Calculated properties

With DD-RSH-CAM, we obtain for a Gd-on-Ta substitution in B-O5Ta2 (remark: 4f levels left out) a (1-/0) acceptor level above the valence band of 1.66 eV, a (1-/0) acceptor level below the conduction band of 3.99 eV, a (2-/1-) double acceptor level above the valence band of 2.07 eV and a (2-/1-) double acceptor level below the conduction band of 3.58 eV.

Calculations on gaseous SbCl3(PH3) (name: trichloro(phosphine)antimony) with ωB97M-V//ωB97X-D3(BJ) (remark: not checked against measurements) yield a vertical ionization energy of 9.84 eV, an EA_v of 0.35 eV, an adiabatic electron affinity (anion is a weakly bound complex of fragments) of 1.86 eV and a vertical electron detachment energy of the weakly bound anionic fragment complex of 3.78 eV.

With LDA, we obtain for a bilayer of WSSe (S-W-Se from the bottom) on WSSe (Se-W-S from the bottom) in AbA BcB stacking (sites lettered from the bottom, anions in capitals, doped by two symmetric gates, carriers at 300 K, atoms held fixed, steps are vacuum above minus below, each extrapolated to the plane midway between the outermost atoms) (remark: the same calculation in r2SCAN+rVV10 missed its lab check) a potential step at an n-type carrier density of 3×10¹³ cm⁻² of -43.3 mV.

With LAK, we obtain for ordered PtCd0.5Zn0.5 (P4/mmm) (at the r2SCAN equilibrium geometry) a Sharvin conductance per unit area through the (001) plane of 0.726 ×10¹⁵ S/m², a Sharvin conductance per unit area through the (100) plane of 0.651 ×10¹⁵ S/m², a Sharvin conductance per unit area through the (110) plane of 0.593 ×10¹⁵ S/m², a Sharvin conductance per unit area through the (101) plane of 0.636 ×10¹⁵ S/m² and a Sharvin conductance per unit area through the (111) plane of 0.612 ×10¹⁵ S/m².

Calculations on splitting of SiClCH2CHCH2* into CH2CHCH2* + SiCl* on the mixed cobalt/silicon-terminated CoSi(100) surface with harmonic transition-state theory on optB88-vdW//rev-vdW-DF2 (remark: the same calculation in rev-vdW-DF2 missed its lab check on barriers) yield a log10(k1/s⁻¹), forward step, T = 200 °C of 2.8, a log10(k1/s⁻¹), forward step, T = 300 °C of 4.6, a log10(k1/s⁻¹), forward step, T = 400 °C of 5.8 and a log10 of the reverse rate coefficient in s⁻¹ per surface site at 300 °C, for unit coverages of the reacting species of 6.3.

With r2SCAN+rVV10, we obtain for a Si atom (in ClH2Si; bonded to 2 H and Cl, and to 3 Cu of the surface) of reacted SiH3Cl (split into ClH2Si (on Cu) and H (on Cu)) on bare Cu(111) slab (coverage 1.14 × 10¹⁴ cm⁻²) (remark: other products may be lower) a Si-H bond length (min) of 1.48 Å, a longest Si–H bond length of 1.60 Å, a silicon–chlorine bond length of 2.12 Å, a min. Si-Cu bond length (to surface) of 2.27 Å, a maximum Si–Cu bond distance to the substrate of 2.76 Å and a height relative to the topmost heavy atom of the surface before adsorption of 1.9 Å.

Calculations on the gas-phase reaction SbCl2(hmds) → SbCl2 + hmds (hmds: bis(trimethylsilyl)amido) with a collision-limit estimate on ωB97M-V//PBE0-D3(BJ) (remark: not checked against measurements) yield a log10 of the upper-bound first-order rate constant (s⁻¹) in the high-pressure limit at 200 °C of -12.6, a log10 of the upper-bound first-order rate constant (s⁻¹) in the high-pressure limit at 300 °C of -6.7 and a log10 of the upper-bound first-order rate constant (s⁻¹) in the high-pressure limit at 400 °C of -2.7.

With r2SCAN with semicore states, we obtain for an O atom (bonded to 1 In and 2 Ga at 1.85 to 2.12 Å) in amorphous In-Ga-Zn-O (In:Ga:Zn = 2:2:1) (sample 8, generated by quenching, no defect introduced) (remark: such values missed their lab check; a learned potential made the glass) a ¹⁷O quadrupolar coupling constant C_Q of 6.32 MHz.

With r2SCAN+rVV10, we obtain for single Li atom on suspended single-layer 1T-ZrS2 with one V_S in the top face (at the first-order saddle point of the penetration path) a distortion energy of the sheet of 0.74 eV.

Calculations on a surface O atom (bonded to Ga and In, and to Cl of the adsorbate; 0.1 Å above the adsorbate-free surface's top heavy atom) beside reacted ClF3 (split into ClF2 (on In and O) and F (on Zn)) on bare, unpassivated amorphous InGaZnO4 (coverage 0.86 × 10¹⁴ cm⁻²) with r2SCAN on r2SCAN+rVV10 geometries (remark: one small patch, and a learned potential made the glass; other products may be lower; less sure, as electrons probably drifted into a level that the hole pulls down) yield an O Bader charge (core-hole state, incl. hole charge) of -0.55 e.

Calculations on an O-on-C substitution adjacent to a Si vacancy defect in 3C-CSi (F-43m) (3C polytype, charge +1, spin 3/2, about C3v symmetry, nucleus: C with 4 Si at 1.88 to 1.89 Å, 2.92 Å from the atom with the most spin, mean of 6 alike) with HSE06 (remark: a state with opposed spins is lower; not HSE06's ground state) yield an isotropic HFCC for ¹³C of 5.96 MHz, a dipolar ¹³C hyperfine coupling constant T (A∥ = a_iso + 2T) of 1.57 MHz, a spin-up minus spin-down electron count in the atom's Voronoi cell of 0.042 electrons, a s-projected spin magnetization within the atom's PAW sphere of 0.003 electrons and a site-projected net spin of p character (PAW sphere) of 0.023 electrons.

Calculations on Si3H8 adsorbed on Si(100)-(2×1) with two H per dimer, one on each dimer atom (lateral cell area: 1.18 nm²) with r2SCAN+rVV10 yield a shortest Si–H distance between the molecule and the surface (Si in the molecule, H in the surface) of 2.76 Å.

With r2SCAN+rVV10, we obtain for the reaction Si3H8(g) + H* → SiH3* + Si2H6(g) (exchange with a surface group; the molecule's Si atom gives one of its own H atoms to the leaving group, and takes the surface's) at a surface Ge atom next to Si on hydrogen-passivated silicon (001) surface with 2×1 periodicity (2.36 nm² slab cell) a transition-state interatomic distance of the Si–Ge bond made in the reaction of 3.42 Å, a TS bond distance Si-H, shorter of the two bonds formed in the reaction of 1.59 Å, a distance between Si and H at the transition state, the longer of two bonds the reaction forms of 2.05 Å, a transition-state interatomic distance of the Si–Si bond broken in the reaction of 2.94 Å, a transition-state interatomic distance of the Si–H bond broken in the reaction of 1.71 Å and a transition-state interatomic distance of the Ge–H bond broken in the reaction of 1.59 Å.

With transition-state theory on r2SCAN+rVV10, we obtain for the reaction MoCp2H2 → C10H11Mo* + H* (by C-H scission; MoCp2H2 = bis(cyclopentadienyl)dihydridomolybdenum) on bare Ru(0001) (1.01 nm² cell, gas at 10 Pa) (remark: this method missed its lab check on sticking probabilities; assumes that the H is carried off; crowded by its periodic images; the adsorbed molecule has a nearly broken bond) a log10(r_net / s⁻¹) per site at 150 °C, competing reactions neglected of 3.9, a log10(r_net / s⁻¹) per site at 250 °C, competing reactions neglected of 4.2, a log10(r_net / s⁻¹) per site at 350 °C, competing reactions neglected of 4.1 and a log10(r_net / s⁻¹) per site at 450 °C, competing reactions neglected of 4.1.

With r²SCAN, we obtain for A15 Mo3Ge (Pm-3n) a lattice constant a of 4.934 Å. As measured, it has a = 4.933 Å (polycrystal).

With transition-state theory on ωB97M-V//r2SCAN+rVV10, we obtain for the reaction O-H* + SiMe3(NEt2) → O-SiMe3* + HNEt2 (SiMe3(NEt2) = (diethylamino)trimethylsilane) on methylated a-SiO2 (SiOCH model) with 2.8 Si-CH3 and 1.4 OH per nm² (1.45 nm² supercell, gas pressure 10 Pa) (remark: r2SCAN+rVV10 missed its lab check on sticking probabilities; one patch of a glass that a learned potential made; the slab may have a lower form) a log10(r_net / s⁻¹) per site at 150 °C, competing reactions neglected of 0.5, a log10(r_net / s⁻¹) per site at 250 °C, competing reactions neglected of -0.2, a log10(r_net / s⁻¹) per site at 350 °C, competing reactions neglected of -0.7 and a log10(r_net / s⁻¹) per site at 450 °C, competing reactions neglected of -1.0.

With r²SCAN, we obtain for wurtzite GaN with Sc on 8.33% of the cation sites ((0001) film at +3% biaxial strain, one quasi-random Ga44Sc4N48 cell, uniform polarization reversal through the layered hexagonal structure) a switched charge density along c divided by two (Ps) of 118.5 μC/cm².

With PBEsol with a finer k-mesh on r2SCAN+rVV10 geometries, we obtain for a ferroelectric Pca2_1 Hf0.5Zr0.5O2(111) film sandwiched between Ru(0001) electrodes under short-circuit conditions (6 cation planes thick, ordered alloy, hcp Ru strained to fit the film, abrupt single-domain model, polarization counted from cubic fluorite, with Y in place of all the outermost cations and 1/2 O removed for each outermost cation at its top interface, polarized away from the top interface) (remark: the same calculation in HSE06 missed its lab check) an electron injection barrier at the electrode from which the polarization points away of 2.23 eV, an electron barrier Φe at the interface with positive bound polarization charge of 1.71 eV, an EF − EV at the interface that the polarisation points away from of 1.78 eV and a hole barrier height for polarization directed toward the interface of 2.30 eV.

With harmonic transition-state theory on rev-vdW-DF2, we obtain for Si2H6* + Cl* → SiH3SiH2* + HCl* on Si-terminated TaSi2(10-12) (remark: this method missed its lab check on barriers; a lower path, on which other bonds change too, may exist) a log10 of the reverse rate coefficient in s⁻¹ per surface site at 300 °C, for unit coverages of the reacting species of 3.4.

Calculations on the gas-phase dissociation Ga(SiMe3)Cl2 → Ga(SiMe3)Cl + Cl with r2SCAN-D4//ωB97X-D3(BJ) (remark: not checked against measurements) yield a BDE at 0 K of 4.30 eV.

Calculations on the elementary step BH2N(CH3)2* + * → BHN(CH3)2* + H* on Mo(110) with harmonic transition-state theory on rev-vdW-DF2 (remark: this method missed its lab check on barriers) yield a log10(k1/s⁻¹), forward step, T = 200 °C of 9.4, a log10(k1/s⁻¹), forward step, T = 300 °C of 10.2, a log10(k1/s⁻¹), forward step, T = 400 °C of 10.8, a log10 of the reverse rate coefficient in s⁻¹ per surface site at 300 °C, for unit coverages of the reacting species of 8.7 and a log₁₀ of the surface reaction probability per collision from the gas phase at 300 °C of 0.0.

Calculations on gaseous VEt4 with ωB97M-V//PBE0-D3(BJ) yield a ground-state spin multiplicity of 2.

Calculations on the gas-phase reaction Si(OCH3)3(CH2CH2CH3) + Si(OH)(NH2)3 → Si(NH2)3(OSi(OCH3)2(CH2CH2CH3)) + CH3OH (second reactant: a molecular model of a silanol on nitride; surface modeled: silicon nitride) with PBE0-D3(BJ)//ωB97X-D3(BJ) (remark: not checked against measurements) yield an enthalpy change from reactants to products at 298 K of -29.1 kJ/mol.

With r2SCAN+rVV10, we obtain for the band of the antisymmetric C-H stretch of CH3 bonded to N (the higher in wavenumber of 2 such; one mode per cell) at the reacting site after the step SiMe3(NMe2) → SiMe3* + NMe2* on bare (-111) surface of monoclinic HfO2 (lateral cell size 1.3 nm²) (remark: the product may have lower forms) an average length of the stretching bonds of 1.094 Å and a Cartesian spring constant between the bonded atoms along the internuclear axis of 29.3 eV/Å².

With B2GP-PLYP-D3(BJ)//ωB97X-D3(BJ), we obtain for the gas-phase dissociative electron attachment e⁻ + Si2H5Cl → SiH3SiHCl⁻ + H (parent molecule: chlorodisilane) (remark: not checked against measurements) a thermochemical threshold at 0 K of 1.63 eV.

With HSE06, we obtain for an As interstitial in BN (F-43m) (q = -1) (remark: from a small supercell, whose images affect the defect strongly) an on-site spring constant k_min of arsenic in the most compliant direction of 39.8 eV/Å², an intermediate principal value of the onsite force-constant tensor Φii of the arsenic atom of 50.8 eV/Å² and an on-site force constant of As along the stiffest direction of 53.6 eV/Å².

With LDA, we obtain for rutile TiO2 with 1 Y for Ti and 1 F for O in 16 formula units (lowest arrangement found, stress-free, space group Cm, the ideal rutile cell's axes a ≤ b) (remark: the same calculation in PBEsol on the r2SCAN+rVV10 structure missed its lab check; the rutile cell can't hold a distortion that may lower it) an optical relative permittivity parallel to a of 6.96, an ε^∞_bb of 6.96 and a clamped-ion dielectric constant in the c direction of 8.23.

Calculations on bulk SiGe (F-43m) in which 1.56% of the germanium sites are occupied by nitrogen (impurity density 3.7×10²⁰ cm⁻³) (ordered alloy at its undoped r2SCAN lattice constants, regularly spaced neutral dopants with local 3m symmetry, without spin-orbit effects) with LAK on r2SCAN geometries (remark: not checked against measurements; the conduction band edge is ill-defined) yield a doping-induced shift of the lowest level of the split conduction band edge (minority spin) of -0.167 eV, a spectral weight carried by the lowest level split from the bottom of the conduction band, for minority spin of 31 %, a doping-induced conduction-band-edge shift ΔEc for the second-lowest split component (minority spin) of 0.065 eV, a minority-spin spectral weight of the second-lowest CBM sublevel of 39 %, a shift on doping of the third-lowest level into which the conduction band edge splits (minority spin) of 0.125 eV and a spectral weight of the third-lowest level into which the conduction band edge splits (minority spin) of 26 %.

Calculations on the gas-phase dissociation Hacnac⁺ → CH3NHC(CH2)CHC(O)CH3 + H⁺ (parent molecule: 4-methylamino-3-penten-2-one) with ωB97M-V//ωB97X-D3(BJ) (remark: not checked against measurements) yield an E_diss at 0 K of 9.73 eV.

With transition-state theory with Eckart tunneling on PW6B95-D3(BJ)//ωB97X-D3(BJ), we obtain for the gas-phase abstraction Si(CH3)3(N(CH3)2) + H → Si(CH2)(CH3)2(N(CH3)2) + H2 a decadic logarithm of the reaction rate constant in cm³ per molecule per second at 100 °C in the high-pressure limit of -14.5, a decadic logarithm of the reaction rate constant in cm³ per molecule per second at 200 °C in the high-pressure limit of -13.8, a decadic logarithm of the reaction rate constant in cm³ per molecule per second at 300 °C in the high-pressure limit of -13.3 and a decadic logarithm of the reaction rate constant in cm³ per molecule per second at 400 °C in the high-pressure limit of -12.9.

With r²SCAN, we obtain for the coincidence interface of RuAl(110) with Si-terminated 3C-SiC(111) (13:20 coincidence cell, rotation angle 16.1°, SiC strained by 0.8% and -1.3%) (remark: an idealized interface) a shortest Al–C interatomic distance across the interface of 3.01 Å, a shortest Al–Si interatomic distance across the interface of 2.57 Å, a shortest Ru–C interatomic distance across the interface of 2.39 Å and a shortest Ru–Si interatomic distance across the interface of 2.36 Å.

With TASK on r2SCAN geometries, we obtain for N-doped 3C-SiC (F-43m, 7.6×10²⁰ cm⁻³, 1.56% of Si sites substituted) (non-SOC calculation, ordered array of charge-neutral dopants, undoped r2SCAN cell parameters, dopant point group 3m) (remark: not checked against measurements; other states lie between the host-like edges) a computed bandgap shift upon doping, measured between the host-like band edges of 0.050 eV.